DFT results

formula; space group; case; method; remark; result; experiment
InAlPAs; P3m1; on the lattice of InAlPSb; PET-OMat-S (machine-learned potential); -; "elastic constant C44 26.92 GPa; Poisson's ratio (Hill average) 0.163; longitudinal speed of sound in a polycrystal 4.520 km/s; transverse speed of sound in a polycrystal 2.869 km/s; elastic Debye temperature 309.6 K"; -
ordered Ca3Mo0.5W0.5O6; R-3; -; HSE06; -; calculated smallest direct gap 4.165 eV; -
Y3Tl; Pm-3m; -; OFR2; -; "density of states within about 0.2 eV of the Fermi level 1.498 states/eV per atom; mean Fermi velocity 2.272 10⁵ m/s"; -
ordered PtSi0.5Sn0.5; Fdd2; -; optB88-vdW; doubtful: it includes the strain energy of another functional's geometry; formation energy -0.39 eV per atom; -
NbIr2; Fd-3m; -; GGA-PBEsol; -; "density of states within about 0.2 eV of the Fermi level 1.249 states/eV per atom; shear modulus (Hill average) 140.9 GPa; Young's modulus (Hill average) 367.0 GPa; elastic constant C11 449.4 GPa; elastic constant C12 238.8 GPa; elastic constant C44 171.3 GPa"; -
CoPtGa8; Cmmm; -; N12; -; calculated band gap 0.00 eV; -
TiTaW4; F-43m; -; GGA-PBEsol; -; formation energy 0.04 eV per atom; -
MgZn2O3; P3m1; +2.4% uniaxial strain along [11-20], other dimensions held; GW (G₀W₀@r2SCAN); -; calculated smallest direct gap 2.940 eV; MgZn2O3 (alloy, P63mc): band gap 3.99 eV (film, optical transmission)